First-principles data

Calculations on CaNiSi2 (P63/mmc) with HISS yield a volume of 17 Å^3/atom. With GGA-PBEsol, we obtain for AuCu2GaHf4 (R-3m) a mean density of states in a window of roughly ±0.2 eV centred on E_F of 0.902 states/eV per atom, a Hill shear modulus of 28.29 GPa, an aggregate Young's modulus Y (VRH) of 79.65 GPa, a C11 of 196.2 GPa, a C12 of 127.7 GPa and a C13 of 108.0 GPa. With r²SCAN+rVV10, we obtain for Mo3IrPtAl3 (R3) a volume of 15 Å^3/atom. With r²SCAN, we obtain for BaCu2O2 (I41/amd) (+2% [100] uniaxial strain) (remark: doubtful) a unit-cell edge length c of 9.988 Å and a minimum distance from Ba to its nearest neighbors of 2.599 Å. Measurements on unstrained BaCu2O2 (I41/amd) find a = 5.722, c = 10.064 Å (diffraction). Calculations on BaO8Se2Tl2 (R-3m) with SOGGA yield a volume of 17 Å^3/atom. With GLLB-SC, we obtain for chloroform (P63) (at 8 GPa) (remark: doubtful) a hole effective mass m_h* harmonically averaged over directions of 2.689 m_0. With PBEsol+D3, we obtain for Ag4BaMg2 (I4/mmm) a formation energy from the elements of -0.3 eV/atom. With r²SCAN+rVV10, we obtain for Ti2SnS6 (P-3m1) a formation energy from the elements of -1.2 eV/atom. With GGA-PBEsol, we obtain for MnCu4ZnGaSn (P4/mmm) a magnetic moment per atom of 0.5 Bohr magnetons per atom. Calculations on InNbO8P2 (C2/m) with r²SCAN yield a median optical transition energy of 6.568 eV. Calculations on CaO6PbSn2 (P4/mmm) with r²SCAN (remark: doubtful) yield a hole effective mass m_h* harmonically averaged over directions of 1.700 m_0. With r²SCAN+rVV10, we obtain for MnNiS3Se (Cm) a mean density of states in a window of roughly ±0.2 eV centred on E_F of 0.348 states/eV per atom, a spin polarisation in the vicinity of the Fermi level of -39.70 % and a maximum local spin moment of 2.982 μ_B.